Formula & Symmetry & System & lab value & Functional & Remark & Result \\
\hline
Pb$_2$HfTiO$_6$ & P4mm, #99 & - & - & HSE06 hybrid DFT & - & calculated largest spacing between adjacent energy levels near the Fermi level 3.512 eV; calculated electronic gap between occupied and empty levels 3.512 eV \\
WMo$_3$Se$_4$Te$_4$ & P3m1, #156 & - & - & HSE06 hybrid DFT & - & calculated largest spacing between adjacent energy levels near the Fermi level 0.864 eV; calculated electronic gap between occupied and empty levels 0.864 eV \\
Ga$_2$O$_3$ & P$\bar{1}$, #2 & V$_\text{O}^{×}$ (site 2 of 3), 30-atom supercell & undoped Ga2O3 (β, C2/m): band gap = 4.7 eV & PBE+D3(BJ) & - & calculated largest spacing between adjacent energy levels near the Fermi level 1.740 eV; calculated electronic gap between occupied and empty levels 1.740 eV \\
vacancy-ordered double perovskite Cs$_2$PbCl$_6$ & - & - & - & HSE06 hybrid DFT & - & calculated largest spacing between adjacent energy levels near the Fermi level 4.085 eV; calculated electronic gap between occupied and empty levels 2.485 eV \\
ZnO & I4/mmm, #139 & at a (001) biaxial strain of -0.8% & unstrained ZnO (P63mc): band gap = 3.2 eV (bulk) & HSE06@PBE & - & calculated largest spacing between adjacent energy levels near the Fermi level 2.644 eV; calculated electronic gap between occupied and empty levels 2.644 eV \\
NaLiNb$_2$O$_6$ & R3, #146 & Na$_\text{Li}^{×}$, 40-atom supercell & - & DFT (PBEsol) & - & calculated largest spacing between adjacent energy levels near the Fermi level 3.036 eV; calculated electronic gap between occupied and empty levels 3.036 eV \\
MgSnN$_2$ & R3m, #160 & O$_\text{N}$ (next to 3 Mg and 1 Sn), on 1 of 14 sublattice sites & undoped MgSnN2 (alloy, Fm-3m): band gap = 2.3 eV & mBJ & - & calculated largest spacing between adjacent energy levels near the Fermi level 0.652 eV; calculated electronic gap between occupied and empty levels 0.000 eV \\
CsCNS & Pnma & - & - & SCAN & - & calculated largest spacing between adjacent energy levels near the Fermi level 4.752 eV; calculated electronic gap between occupied and empty levels 4.752 eV \\
Ga$_3$AlN$_4$ & P3m1, #156 & S$_\text{N}$ (site 3 of 4), on 1 of 16 sublattice sites & Al0.25Ga0.75N (alloy, amorphous): optical gap = 4.1 eV (film, from transmission cutoff near 300 nm, UV-visible transmission) & PBE+D3(BJ) & - & calculated largest spacing between adjacent energy levels near the Fermi level 1.675 eV; calculated electronic gap between occupied and empty levels 0.000 eV \\
CdMnSe$_2$ & Cm, #8 & V$_\text{Mn}^{×}$, 32-atom supercell & - & WC & doubtful: the moment doesn't fit the electron count, so bands are partly filled on this k-mesh & calculated largest spacing between adjacent energy levels near the Fermi level 0.946 eV; calculated electronic gap between occupied and empty levels 0.000 eV \\
Mo$_2$S$_3$Se & Pm, #6 & - & Mo2S3Se (alloy, P63/mmc): optical gap = 1.79 eV (1 layer, photoluminescence) & HSE06@PBE & - & calculated largest spacing between adjacent energy levels near the Fermi level 1.316 eV; calculated electronic gap between occupied and empty levels 1.316 eV \\
Si2N2O & Cmc21 & Cl substituting for O, 1 in 6 & - & HSE06@PBE & - & calculated largest spacing between adjacent energy levels near the Fermi level 4.412 eV; calculated electronic gap between occupied and empty levels 1.119 eV; total spin moment m$_s$ of the cell 1 Bohr magnetons; maximum site-projected spin moment 0.167 Bohr magnetons \\
InGa$_3$As$_4$ & P$\bar{4}$3m, #215 & - & In0.25Ga0.75As (alloy, F-43m): band gap = 1.18 eV (film, strained on GaAs, optical measurement) & HSEsol & - & calculated largest spacing between adjacent energy levels near the Fermi level 0.829 eV; calculated electronic gap between occupied and empty levels 0.829 eV \\
Ge$_3$N$_4$ & P31c, #159 & V$_\text{N}^{×}$ (site 3 of 4), 28-atom supercell & - & DFT (PBEsol) & doubtful & calculated largest spacing between adjacent energy levels near the Fermi level 0.541 eV \\
AuAlC2N4 & C2/m & neutral N vacancy (site 1 of 2), 24-atom cell & - & HSE06 hybrid DFT & - & calculated largest spacing between adjacent energy levels near the Fermi level 2.198 eV; calculated electronic gap between occupied and empty levels 0.419 eV; total spin moment m$_s$ of the cell 0.999 Bohr magnetons; maximum site-projected spin moment 0.061 Bohr magnetons \\
InGaSSe & - & Zn$_\text{In}$ in a sheet, on 1 of 9 sublattice sites & - & DFT (PBEsol) & - & calculated largest spacing between adjacent energy levels near the Fermi level 1.466 eV; calculated electronic gap between occupied and empty levels 0.000 eV \\
KAlSeTe & Fmmm & - & - & r2SCAN meta-GGA & - & calculated largest spacing between adjacent energy levels near the Fermi level 2.626 eV; calculated electronic gap between occupied and empty levels 2.626 eV \\
chalcopyrite AgGaTe$_2$ & - & - & band gap = 1.32 eV (chalcopyrite, 298 K, direct) & DFT (PBE) & - & calculated largest spacing between adjacent energy levels near the Fermi level 0.329 eV; calculated electronic gap between occupied and empty levels 0.329 eV \\
MgCdSn$_2$O$_6$ & R3, #146 & Au$_\text{Mg}$, on 1 of 4 sublattice sites & - & DFT-LDA & - & calculated largest spacing between adjacent energy levels near the Fermi level 0.930 eV; calculated electronic gap between occupied and empty levels 0.116 eV \\
Cd$_6$S$_5$Se & P3m1, #156 & - & - & r2SCAN+D3(BJ) & - & calculated largest spacing between adjacent energy levels near the Fermi level 1.286 eV; calculated electronic gap between occupied and empty levels 1.286 eV \\
SnGeSeTe & R3m & neutral Ge vacancy, 28-atom cell & - & WC & - & calculated largest spacing between adjacent energy levels near the Fermi level 0.501 eV; calculated electronic gap between occupied and empty levels 0.000 eV \\
Ge$_2$SiN$_4$ & R3m, #160 & Si$_\text{Ge}^{×}$ (4-fold site), 28-atom supercell & - & HSE06@PBE & - & calculated largest spacing between adjacent energy levels near the Fermi level 3.006 eV; calculated electronic gap between occupied and empty levels 3.006 eV \\
ScGe2NbO8 & I-4 & neutral O vacancy (site 2 of 2), 24-atom cell & - & r2SCANh & - & calculated largest spacing between adjacent energy levels near the Fermi level 2.853 eV; calculated electronic gap between occupied and empty levels 2.853 eV \\
α-BiFeO$_3$ & - & Pb$_\text{Bi}$, on 1 of 6 sublattice sites & - & HSE06 hybrid DFT & - & calculated largest spacing between adjacent energy levels near the Fermi level 2.804 eV; calculated electronic gap between occupied and empty levels 0.306 eV; total spin moment m$_s$ of the cell 1 Bohr magnetons; maximum site-projected spin moment 4.108 Bohr magnetons \\